- UNi4Al (space group F-43m): r²SCAN cell length a 6.816 Å, calculated density 10.48 g cm⁻³, average nearest-neighbor distance 2.531 Å, shortest Al–neighbor distance in the first coordination shell 2.823 Å, first-shell Al bond distance (max.) 2.951 Å [lab value: a = 6.81 Å (UNi5 type (AuBe5 type), cubic, X-ray diffraction)]
- Sr8SnPbO12 (space group R-3), [11-20] axis strained uniaxially by +1%: r²SCAN average volume per atom 16 A^3/atom
- Mg2Co2Ge (space group P4/mbm): GGA-PBEsol bulk modulus K 112 GPa
- TiMoCo3Al3 (space group P-4m2): GGA-PBEsol density of states within about 0.2 eV of the Fermi energy 0.699 states/eV per atom
- MoNiAg2Al6 (space group Amm2), pressurized to 9 GPa: r²SCAN calculated Eg 0.0 eV
- La5Nb2O12 (space group C2/m), [100] axis strained uniaxially by +1.5%: GGA-PBEsol average volume per atom 15 A^3/atom
- NbRu4Al3 (space group P4/mmm): HSE ΔEf -0.9 eV atom⁻¹
- C22H17N (space group C2), pressurized to 1 GPa: rVV10 average volume per atom 9 A^3/atom [lab value: C22H17N (C2) at ambient pressure: volume 9.67 Å³/atom (133 K, diffraction)]
- InAlSb2 (space group R3m), ε_biax = -2% in the (0001) plane: GGA-PBEsol (remark: without LO-TO splitting) ω_max(Γ) 312 1/cm
- NbPt2SSe5 (space group Cm): r2SCAN+D3(BJ) ΔEf -0.6 eV atom⁻¹
- calcium stannate (CaSnO3) (space group P4/mbm), using the CaZrO3 cell parameters: TASK electron effective mass 0.32 m_0
- RuNiCo6 (space group Pmm2): MACE-MPA-0 (machine-learned potential) ΔEf 0.1 eV atom⁻¹
- 1T-PtSe2 (space group P-3m1), +1% uniaxial strain along [11-20], other dimensions held: r2SCAN+D3(BJ) calculated Eg 0.0 eV [lab value: PtSe2 (1T, P-3m1): band gap 0.62 eV (film, bilayer, scanning tunneling spectroscopy)]
- MoRuAl (space group P-6m2): MACE-MPA-0 (machine-learned potential) polycrystalline shear modulus in the Voigt-Reuss-Hill approximation 51.72 GPa, Young's modulus E in the Hill approximation 145.5 GPa, single-crystal elastic constant C11 398.2 GPa, single-crystal elastic constant C12 247.5 GPa, single-crystal elastic constant C13 165.3 GPa, single-crystal elastic constant C33 389.5 GPa
- AuAg2Sn4 (space group C2/m), ε_biax = +3% in the (001) plane: LDA calculated Eg 0.0 eV
- ZrTa6C7 (space group C2/m), ε_biax = +3% in the (001) plane: LDA density of states within about 0.4 eV of the Fermi energy 0.323 states/eV per atom
- Ti3NbSi2 (space group Fmm2), using the ZrTi3Si2 cell parameters: LDA calculated Eg 0.0 eV
- Mg2Be2ZnTe5 (space group R3m), at 1 GPa: mBEEF calculated Eg 0.0 eV
- MgZrTe2 (space group P63/mmc), pressurized to 2 GPa: LDA calculated smallest valence-to-conduction band gap at the same k-point 0.437 eV
- CuZr (space group Pm-3m), [111] axis strained uniaxially by +4.5%: MACE-MPA-0 (machine-learned potential) lowest ω_opt(Γ) (< 0 if imaginary) 102.3 1/cm
- Ti2VS4Te2 (space group P3m1): r2SCAN+D3(BJ) net spin moment 0.1 μ_B/atom
- Ti2FeCo (space group P4/mmm): GGA-PBEsol density of states within about 0.2 eV of the Fermi energy 0.861 states/eV per atom, Fermi velocity averaged over the Fermi surface 2.757 10⁵ m/s, spin polarisation in the vicinity of the Fermi level 22.24 %, polycrystalline shear modulus in the Voigt-Reuss-Hill approximation 67.80 GPa, Young's modulus E in the Hill approximation 181.7 GPa, single-crystal elastic constant C11 310.4 GPa
- Zn2AsN3 (space group Cmc21): r²SCAN average volume per atom 12 A^3/atom
- K2Ag2TiSe4 (space group C222): HSE ΔEf -1.1 eV atom⁻¹
- LaAlGa2O6 (space group R-3): MACE-MPA-0 (machine-learned potential) (remark: without LO-TO splitting) ω_max(Γ) 606 1/cm
- Ba2IrZnO6 (space group Fm-3m): LDA density of states within about 0.2 eV of the Fermi energy 0.600 states/eV per atom, spin polarisation in the vicinity of the Fermi level 15.59 %, maximum atom-resolved spin moment 0.946 μ_B
- Rb2NaSmCl6 (space group Fm-3m): PBEsol+SOC maximum atom-resolved spin moment 4.971 μ_B, magnitude of the largest atomic orbital magnetic moment 2.432 μ_B
- CrPt5 (space group P4/mmm): vdW-DF2 net spin moment 0.2 μ_B/atom
- Cu2HgAl2S5 (space group P1), Cm site ordering, fraction of unlike pairs = 37%: revPBE0 (remark: doubtful) calculated Eg 1.1 eV
- Ti3Ru (space group Fm-3m), pressurized to 5 GPa: r²SCAN cell length a 6.255 Å, calculated density 6.639 g cm⁻³, average nearest-neighbor distance 2.709 Å, shortest Ti–neighbor distance in the first coordination shell 2.709 Å, first-shell Ti bond distance (max.) 2.709 Å, relative change in volume ΔV/V0 -2.957 %
- C9H11ClN2O (space group P-1), pressurized to 2 GPa: HISS calculated smallest valence-to-conduction band gap at the same k-point 3.829 eV
- Mn2FePd9 (space group P-3m1), using the Mn2FeNi9 cell parameters: HSE net spin moment 1.2 μ_B/atom